Formula & Symmetry & System & Method & Remark & Result & lab value \\
\hline
LuAgAs$_4$O$_{12}$ & P$\bar{1}$, No. 2 & - & DFT-PBEsol & - & theoretical density 5.090 g/cm^3; ⟨d$_{NN}$⟩ 1.747 Å; cell length a 5.572 Å; unit-cell parameter b 6.561 Å; unit cell dimension c 7.555 Å; mean distance d$_{avg}$ of the 5 nearest atoms from the As site 1.824 Å & - \\
Li3MoI6 & Fm-3m & at 15 GPa & r2SCAN+rVV10 & - & mean density of states in a window of roughly ±0.2 eV centred on E$_F$ 0.534 states/eV per atom & - \\
MnNiAl & P6$_3$/mmc, No. 194 & [1$\bar{1}$00] axis strained uniaxially by +2% & DFT-PBE & - & volume per atom 13 Å³/atom & - \\
AgInBi & Imm2, No. 44 & [010] axis strained uniaxially by +2% & DFT (r2SCAN) & - & maximum first-shell bond length around bismuth 3.544 Å; average strain perpendicular to the loading direction -0.746 % & - \\
TaSiC2 & R3m & - & DFT (LDA) & doubtful: it includes the strain energy of another functional's geometry & ΔH$_f$ 0.1 eV atom⁻¹ & - \\
Ge2SiN4 & Cc & -1.5% biaxial strain in the (001) plane & PBE+D3(BJ) & doubtful & harmonic mean of the directional hole effective masses 1.374 m0 & - \\
PbSb$_2$Te$_4$ & R$\bar{3}$m, No. 166 & +3% isotropic strain within the (0001) plane & rev-vdW-DF2 & - & elastic strain energy 11.13 meV atom⁻¹; average in-plane stress (σ$_{xx}$ + σ$_{yy}$)/2 (tensile > 0) 1.745 GPa & - \\
ordered Ge$_{0.75}$Si$_{0.25}$ & R3m, No. 160 & - & DFT-PBE & - & ΔH$_f$ 0.0 eV atom⁻¹ & - \\
ScGa$_2$AlN$_4$ & Pm, No. 6 & [010] axis strained uniaxially by +1% & DFT-PBE & - & cell length a 5.239 Å; unit-cell parameter b 3.301 Å; unit cell dimension c 5.660 Å; theoretical density 4.537 g/cm^3; ⟨d$_{NN}$⟩ 1.951 Å; smallest first-neighbour distance of aluminum 1.889 Å & - \\
ordered Cd$_{0.25}$Mg$_{0.75}$O & Cm, No. 8 & shear strain of +1.8% between the [010] and [001] directions & DFT-PBE & - & calculated band gap E$_g$ 1.8 eV & - \\
TiV$_2$NbO$_8$ & Cmmm, No. 65 & - & revPBE & doubtful: it includes the strain energy of another functional's geometry & ΔH$_f$ -2.5 eV atom⁻¹ & - \\
Mg3PAs & Pmm2 & +3% biaxial strain in the (010) plane & DFT-PBEsol & doubtful & mean electronic dielectric constant ε$_∞$ 8.217 & - \\
ordered PbS$_{0.5}$Se$_{0.5}$ & P4/mmm, No. 123 & - & DFT-PBEsol & doubtful: the gap is so narrow that the bands may be crossed or inverted & calculated band gap E$_g$ 0.1 eV & PbS0.5Se0.5 (alloy, Fm-3m): band gap = 0.33 eV (300 K) \\
Li$_3$SI & R3, No. 146 & - & PBE+D3(BJ) & - & B$_0$ 31 GPa & - \\
LiCu$_3$In$_2$ & P6$_3$/mmc, No. 194 & - & DFT (r2SCAN) & doubtful: it includes the strain energy of another functional's geometry & energy relative to the ordered P$\bar{3}$m1 structure -7.742 meV atom⁻¹ & - \\
ZrTa$_2$B$_3$ & P$\bar{3}$m1, No. 164 & - & DFT-PBE & doubtful: it includes the strain energy of another functional's geometry & ΔH$_f$ -0.6 eV atom⁻¹ & - \\